GaTiSi (#63), +2.4% biaxial strain in the (001) plane | r2SCAN-L | atomic volume 15.5 Å³ per atom
Ga₂Ta₄CN (#164) | HSE | calculated energy band gap 0.00 eV
TiRuNiAl (F-43m) | LDA | lowest zone-centre optic mode frequency (negative when imaginary) 199.2 cm-1
Hg₅S₄Se (#139) | HSE | calculated energy band gap 0.00 eV
TiCu2Al (Fm-3m), -3% uniaxial strain along [110] | HSE | electronic density of states near the Fermi level (within about 0.2 eV) 0.331 states/eV per atom | mean carrier speed at the Fermi energy 6.294 10⁵ m/s | energy relative to the unstrained structure 5.830 meV/atom | applied uniaxial stress (σ > 0 for tension) -4.662 GPa
CaGa2Sb2O7 (R32) | GGA-PBEsol | calculated minimum direct band gap 3.201 eV
RhPd2Sn (P4/mmm), on the lattice of RhNi2Sn | HSE (remark: without LO-TO splitting) | highest-frequency Γ mode without LO–TO splitting 291 cm-1
Ag2MgGeS2Se2 (Fmm2) | PET-OMAD-S (machine-learned potential) | atomic volume 23.4 Å³ per atom
Zn₂Mg₂S₃Te (#38), at 2 GPa | HSE | a 3.983 Å | unit-cell edge length b 8.066 Å | c 11.37 Å | mass density 3.664 g/cm^3 | average nearest-neighbour interatomic distance 2.410 Å | minimum first-shell distance around S 2.362 Å
orthorhombic Sb2Se3 (Pnma), -1% uniaxial strain along [001] | HSE06+D3 | maximum first-shell bond length around antimony 2.976 Å | mean lateral strain ε_lat 0.328 %
tetragonal zirconium oxide sulfide | r²SCAN | atomic volume 13.8 Å³ per atom [experiment: ZrOS (P213): volume 15.40 Å³/atom (diffraction)]
In3Sb2 (P-3m1) | LDA | lowest zone-centre optic mode frequency (negative when imaginary) 52.16 cm-1
Gd₂O₃ (gadolinium(III) oxide) (#167) | AM05+U+SOC | total magnetic moment per atom 2.78 μB/atom
MoAs₂ (molybdenum diarsenide) (#36) | HSE | calculated energy band gap 0.00 eV [experiment: MoAs2 (C2/m): band gap 0 eV (a metal, no gap)]
Cu2In2Te3S (C2) | GGA-PBEsol | mass density 5.902 g/cm^3 | average nearest-neighbour interatomic distance 2.444 Å | a 13.43 Å | unit-cell edge length b 5.999 Å | c 6.018 Å | β (conventional cell) 116.5 deg
Sr₃As₂ (tristrontium diarsenide) (#164) | GGA-PBEsol | atomic volume 31.7 Å³ per atom